Calculated properties

r2SCAN gives L12 TiCo3 (Pm-3m) (remark: doubtful) an electronic density of states near the Fermi level (within about 0.2 eV) of 0.824 states/eV per atom, a mean Fermi speed of 2.823 10⁵ m/s, a spin polarisation near the Fermi level of -91.84 % and a highest spin magnetic moment among all atomic sites of 1.277 μB.
LDA gives rocksalt zinc selenide an electronic density of states near the Fermi level (within about 0.2 eV) of 0.307 states/eV per atom, a mean Fermi speed of 5.153 10⁵ m/s, a Voigt–Reuss–Hill shear modulus of 51.13 GPa, a modulus of elasticity (Hill average) of 130.8 GPa, a Voigt-Reuss-Hill Poisson ratio ν_VRH of 0.280 and a polycrystalline P-wave velocity of 4.962 km/s. As measured, ZnSe (F-43m) has a shear modulus of 28.5 GPa (polycrystal), a Young's modulus of 67.2 GPa (polycrystal, 298 K, chemical vapour deposited), a Poisson's ratio of 0.306 (polycrystal, ultrasonic pulse-echo overlap) and a longitudinal speed of sound of 4.27 km/s (298 K).
LAK gives HfWO4 (Cmmm) an electronic density of states near the Fermi level (within about 0.2 eV) of 0.740 states/eV per atom.
TPSS predicts that C2Ge2NbZr3 (Cmm2, no. 35) has an electronic density of states near the Fermi level (within about 0.2 eV) of 0.547 states/eV per atom.
optB86b-vdW predicts that the Li-Cu-Zn compound LiCu2Zn (P4/mmm, no. 123) has an electronic density of states near the Fermi level (within about 0.2 eV) of 0.286 states/eV per atom and a mean Fermi speed of 10.33 10⁵ m/s.
LAK predicts that the samarium zinc vanadium oxide Sm2ZnVO6 (P4/mmm, no. 123) (remark: doubtful) has an electronic density of states near the Fermi level (within about 0.2 eV) of 0.591 states/eV per atom.
r2SCAN gives the Co-Pd compound CoPd (P-6m2, no. 187) (uniaxial ε_[0001] = +1.5%, ε⊥ = 0) an electronic density of states near the Fermi level (within about 0.2 eV) of 0.971 states/eV per atom, a mean Fermi speed of 3.581 10⁵ m/s, a spin polarisation near the Fermi level of -73.86 %, a highest spin magnetic moment among all atomic sites of 2.124 μB, a strain energy of 3.011 meV per atom and a uniaxial stress (tension positive) of 4.804 GPa. Measurements on unstrained Co0.5Pd0.5 (alloy, Fm-3m) find an ordered moment of 1.97 μB (for Co, magnetic diffuse neutron scattering).
PBE gives the Pt-Cu-Al compound Pt3Cu3Al2 (R-3m, no. 166) an electronic density of states near the Fermi level (within about 0.2 eV) of 0.298 states/eV per atom.
PBEsol gives FeNiPBr (P3m1) an electronic density of states near the Fermi level (within about 0.2 eV) of 0.841 states/eV per atom, a mean Fermi speed of 1.641 10⁵ m/s, a spin polarisation near the Fermi level of -42.16 % and a highest spin magnetic moment among all atomic sites of 0.312 μB.
PBE predicts that the Fe-Co-Ni compound Fe4Co3Ni (Cmmm, no. 65) (-1.5% uniaxial deformation along [010]) has an electronic density of states near the Fermi level (within about 0.2 eV) of 1.002 states/eV per atom, a spin polarisation near the Fermi level of -70.53 %, a highest spin magnetic moment among all atomic sites of 2.752 μB, a strain energy of 0.693 meV per atom and a uniaxial stress (tension positive) of -1.237 GPa.
optB88-vdW gives the iron gallium arsenide Fe2GaAs (P21, no. 4) ((001)-plane biaxial strain: +2%) an electronic density of states near the Fermi level (within about 0.2 eV) of 1.076 states/eV per atom.
PBEsol gives the Fe-Pd-Co compound FePdCo2 (I4/mmm, no. 139) ((001)-plane biaxial strain: +1.2%) an electronic density of states near the Fermi level (within about 0.2 eV) of 0.977 states/eV per atom, a mean Fermi speed of 3.253 10⁵ m/s, a spin polarisation near the Fermi level of -70.34 %, a highest spin magnetic moment among all atomic sites of 2.775 μB, a strain energy of 2.825 meV per atom and an average in-plane stress (tensile positive) of 3.019 GPa.
AM05+SOC predicts that In (Im-3m) has an electronic density of states near the Fermi level (within about 0.2 eV) of 0.463 states/eV per atom and a mean Fermi speed of 15.04 10⁵ m/s.
r²SCAN+D3(BJ)+SOC gives the zirconium tungsten nitride ZrW2N3 (I4/mmm, no. 139) (lattice parameters set to ZrV2N3 values) an electronic density of states near the Fermi level (within about 0.2 eV) of 0.447 states/eV per atom.
PBEsol+D3(BJ) predicts that Ca2LaGeP (P4mm) has an electronic density of states near the Fermi level (within about 0.2 eV) of 0.373 states/eV per atom.
PW91 predicts that an isolated sheet of CNb2O2 (under an in-plane biaxial strain of +2%) has an electronic density of states near the Fermi level (within about 0.2 eV) of 0.199 states/eV per atom.
r2SCAN predicts that Nb2S3Te (P3m1) has an electronic density of states near the Fermi level (within about 0.2 eV) of 0.907 states/eV per atom.
r²SCAN+rVV10 gives the zirconium niobium nitride ZrNbN2 (P4/mmm, no. 123) an electronic density of states near the Fermi level (within about 0.2 eV) of 0.428 states/eV per atom.
PBEsol predicts that La2Co2AlAs (P4mm) (+1% biaxial strain in the (001) plane) has an electronic density of states near the Fermi level (within about 0.2 eV) of 0.681 states/eV per atom, a spin polarisation near the Fermi level of 10.82 % and a highest spin magnetic moment among all atomic sites of 0.659 μB.
r2SCAN gives the strontium manganese sulfide SrMnS3 (P63mc, no. 186) (remark: doubtful) an electronic density of states near the Fermi level (within about 0.2 eV) of 0.071 states/eV per atom and a spin polarisation near the Fermi level of -5.36 %.
PBEsol gives CaMoO2S (P4/mmm) an electronic density of states near the Fermi level (within about 0.2 eV) of 0.472 states/eV per atom.
PBEsol predicts that TeSe3 (P4/mmm) (remark: doubtful) has an electronic density of states near the Fermi level (within about 0.2 eV) of 0.501 states/eV per atom.
PBEsol predicts that CuO (P42/mmc) has an electronic density of states near the Fermi level (within about 0.2 eV) of 0.551 states/eV per atom and a mean Fermi speed of 3.024 10⁵ m/s.
rSCAN gives GeNbSi2Ti2 (P2/m, no. 10) an electronic density of states near the Fermi level (within about 0.2 eV) of 0.463 states/eV per atom.